First-principles data

crystal & symmetry & system & method & remark & result & measured \\
\hline
Ba4MgAg2 & P63/mmc & Cu substituting for Ag, 1 in 12 & BLYP & - & near-Fermi-level density of states (DOS, window half-width ≈ 0.4 eV) 0.918 states/eV per atom & - \\
V3Mo2Pd & P4/mmm & - & hybrid DFT (HSE06) & - & near-Fermi-level density of states (DOS, window half-width ≈ 0.4 eV) 0.734 states/eV per atom & - \\
monoclinic SnGaY2Ge & P21/m & Al replacing Ga (AlGa), 1 in 6 & hybrid DFT (HSE06) & - & near-Fermi-level density of states (DOS, window half-width ≈ 0.4 eV) 0.411 states/eV per atom & - \\
monoclinic Y8P3S4 & C2/m & - & r²SCAN+SOC & - & near-Fermi-level density of states (DOS, window half-width ≈ 0.4 eV) 0.351 states/eV per atom & - \\
tetragonal Cu6YGe2 & P4/mmm & - & DFT (r2SCAN) & - & near-Fermi-level density of states (DOS, window half-width ≈ 0.4 eV) 0.310 states/eV per atom & - \\
α-titanium & P63/mmc & substitutional Ga atom (GaTi), 2.08% Ga & HSEsol & - & near-Fermi-level density of states (DOS, window half-width ≈ 0.4 eV) 0.659 states/eV per atom & - \\
tetragonal AlNi2Ti2 & P4/mbm & Ag replacing Ni (AgNi), 1 in 12 & r²SCAN+rVV10 & - & near-Fermi-level density of states (DOS, window half-width ≈ 0.4 eV) 0.638 states/eV per atom & - \\
Ta2Pt9In & P4/mmm & - & DFT (r2SCAN) & - & near-Fermi-level density of states (DOS, window half-width ≈ 0.4 eV) 0.610 states/eV per atom & - \\
Mo2NbSe4Te2 & - & neutral Te-on-Se antisite (TeSe) (next to 2 Mo and 1 Nb) in a sheet, 27-atom cell & r²SCAN+SOC & - & near-Fermi-level density of states (DOS, window half-width ≈ 0.4 eV) 0.481 states/eV per atom & - \\
orthorhombic AuMg2Sr & Cmcm & K replacing Sr (KSr), 1 in 8 & DFT (r2SCAN) & - & near-Fermi-level density of states (DOS, window half-width ≈ 0.4 eV) 0.511 states/eV per atom & - \\
triclinic Sn8Au4CuCo & P-1 & - & DFT (r2SCAN) & - & near-Fermi-level density of states (DOS, window half-width ≈ 0.4 eV) 0.399 states/eV per atom; alloy formation enthalpy from the C2/m parent compounds CoAu2Sn4 and CuAu2Sn4 -2.491 meV atom⁻¹ & - \\
tetragonal Pt4Ru5 & I4/mmm & - & r²SCAN+rVV10 & - & near-Fermi-level density of states (DOS, window half-width ≈ 0.4 eV) 0.909 states/eV per atom & - \\
monoclinic WAs2 (tungsten diarsenide) & C2/m & Ga replacing W (GaW), 1 in 12 & r²SCAN+SOC & - & near-Fermi-level density of states (DOS, window half-width ≈ 0.4 eV) 0.392 states/eV per atom & - \\
hexagonal Fe6MgGe6 & P6/mmm & - & DFT (r2SCAN) & - & near-Fermi-level density of states (DOS, window half-width ≈ 0.4 eV) 0.443 states/eV per atom; spin polarisation in the vicinity of the Fermi level -19.23 %; largest atomic spin magnetic moment 2.471 μB & ordered moment 1.59 μB (for Fe, powder neutron diffraction) \\
trigonal IrRu3 & P3m1 & Pt replacing Ir (PtIr) (site 2 of 3), 16.7% Pt & vdW-DF-C09 & doubtful: differences from other cells or methods may come from unequal k-meshes, smearings or other settings & near-Fermi-level density of states (DOS, window half-width ≈ 0.4 eV) 0.892 states/eV per atom & - \\
orthorhombic Au2Mg5Ba & Immm & - & optPBE-vdW & - & near-Fermi-level density of states (DOS, window half-width ≈ 0.4 eV) 0.565 states/eV per atom & - \\